Calculated properties

| formula | symmetry | system | method | remark | result | experimental value |
|---|---|---|---|---|---|---|
| monoclinic Ag3Pd6Ge | P21/m | (001)-oriented surface | DFT (r2SCAN) | - | E_vac − EF 4.36 eV | - |
| monoclinic BiTe2 | C2/m | - | r²SCAN+rVV10 | - | sliding barrier ΔE_slide 1.64 meV/Å^2; interlayer slip barrier (harder-to-shear interface if there are two) 1.64 meV/Å^2 | - |
| tetragonal Ti4LiN5 | I4/m | (310)-oriented surface, slab: large | DFT (r2SCAN) | - | fluorine adsorption energy calculated with the r²SCAN functional -1.73 eV | - |
| monoclinic BaGeAs2O8 | C2/m | - | DD-r²SCANH with spin-orbit coupling | - | theoretical band gap 6.95 eV | - |
| hexagonal Ni3Zr2Si | P63/mmc | (10-10)-oriented surface, no spin | DFT (r2SCAN) | - | surface energy γ 2.14 J/m² | - |
| orthorhombic Y4GeTe3 | Cmmm | (201)-oriented surface | RPBE | - | Ead of N using RPBE -0.34 eV | - |
| rhombohedral ordered Hf0.5Ti0.5N | R-3m | interstitial Si atom (Si_i) | DFT (r2SCAN) | - | Si binding energy (one added atom) -7.64 eV; V(host + one Si atom) − V(host) 17.7 Å^3; change in total magnetic moment of the cell on adding one Si atom 0.00 μ_B | - |
| FeSi-type GaPt | - | - | DFT (r2SCAN) | - | V/N 14.9 Å3/atom | - |
| CoSb3C8N8H20F24 | P1 | - | r²SCAN+rVV10 | - | K0 20 GPa | - |
| tetragonal Zr3SiO8 | I-42m | neutral O vacancy defect (Vac_O), O-rich | DFT (r2SCAN) | - | formation energy 6.26 eV | - |
| MgCdSe2 | P-4m2 | - | the study of doping limits (r²SCAN+rVV10, against HSE06's band edges) | - | n-type doping limit below the conduction band minimum -0.47 eV; p-type doping limit relative to the valence band maximum 0.15 eV; max(n-type doping limit below CBM, p-type doping limit above VBM) 0.15 eV | - |
| orthorhombic CoNd2BaO5 | Immm | - | DFT (r2SCAN) | - | calculated density 6.98 g/cm^3; signed distance to the hull of all other phases (positive above) -22 meV atom⁻¹ | - |
| orthoferrite SmFeO3 | - | ion: O, by: vacancy, directions: 1 | a search for hops corrected in HSE06 (with a learned potential, which alone relaxed some or all structures) | here with no correction for the supercell's size | Em(V_O) along the lowest-barrier path (HSE06) 0.53 eV | - |
| orthorhombic ZnZr3S | Cmcm | neutral S vacancy defect (Vac_S) | DFT (r2SCAN) | - | M_tot(with vacancy) − M_tot(pristine) 0.00 μ_B | - |
| Ti6Ir7Al16 | Fm-3m | - | DFT (r2SCAN) | - | surface energy γ of the lowest-energy face in its most stable termination 1.49 J/m²; Φ (lowest-energy face, lowest-energy termination) 3.61 eV | - |
| BaCa7Ge16O40 | C2 | - | hybrid DFT (HSE06) | - | heat of formation -2.13 eV per atom | - |
| tetragonal Zr2NiN2 | I4/mmm | - | DFT (r2SCAN) | - | net magnetic moment μ 0.00 μ_B/atom | - |
| orthorhombic RuMo3Nb4 | Pmmm | - | DFT (r2SCAN) | - | heat of formation -0.21 eV per atom | - |
| cubic RuSeS | P213 | - | hybrid DFT (HSE06) | - | theoretical smallest direct gap 1.71 eV | - |
| Co2MnAl | Fm-3m | - | DFT (r2SCAN) | - | rms electron velocity at the Fermi level 2.36 10⁵ m/s; plasma frequency along the a axis 2.24 eV; b-axis plasma energy ħω_p 2.24 eV; c-axis plasma frequency 2.24 eV | - |
| rhombohedral BiSbTe3 | R3m | - | r²SCAN+rVV10 | - | heat of formation -0.20 eV per atom | - |
| SrPdCd2 | Cmcm | (112) surface | DFT (r2SCAN) | - | surface energy γ 0.74 J/m² | - |
| orthorhombic Ga9Ni2Y3 | Immm | interstitial H atom (H_i) | DFT (r2SCAN) | - | H binding energy (one added atom) 0.13 eV; V(host + one H atom) − V(host) 4.2 Å^3; change in total magnetic moment of the cell on adding one H atom 0.00 μ_B | - |
| monoclinic Ta3Tb2Si4 | P21/c | - | DFT (r2SCAN) | - | shear modulus G 107 GPa; E 262 GPa | - |
| rhombohedral Zr16Pb15AgO48 | R3 | - | DFT (r2SCAN) | - | heat of formation -2.67 eV per atom | - |
| orthorhombic Zr4BiTe3 | Pmmn | - | r²SCAN+rVV10 | - | calculated density 7.72 g/cm^3; signed distance to the hull of all other phases (positive above) 31 meV atom⁻¹; cohesion energy 5.15 eV per atom; N(EF) 0.59 per eV per atom | - |
| FeGe2 | I4/mcm | elements: metals | DFT-PBEsol | - | lowest formation energy of an AB + BA antisite defect pair 2.64 eV | - |
| B20 RuGe | P213 | (110) surface | the study of adsorption in HSE06+D4 (starting from r²SCAN's structures) | - | energy change on oxygen adsorption using the HSE06 hybrid functional with Grimme's D4 dispersion -0.02 eV; energy change on sulfur adsorption using the HSE06 hybrid functional with Grimme's D4 dispersion -2.46 eV; E_ads(O) − E_ads(S) (HSE06+D4) 2.442 eV | - |
| monoclinic Sn2Cu2Sr | C2/m | - | DFT (r2SCAN) | - | K0 62 GPa | - |
| Sr2GeS4 | Ama2 | - | DFT (r2SCAN) | - | V/N 25.9 Å3/atom | - |
| CsNiCl3-type cesium cadmium bromide | - | start: r²SCAN | G₀W₀@r²SCAN | - | smallest vertical quasi-particle gap at the G₀W₀ level with an r²SCAN reference 5.19 eV; G₀W₀/r²SCAN gap difference Eg(direct) − Eg(fundamental) 0.00 eV | optical gap = 4.1 eV (experimental value quoted from earlier work) |
| Nb2Te2Se | P21/m | (10-1) surface | r²SCAN+rVV10 | - | E_vac − EF 4.75 eV | - |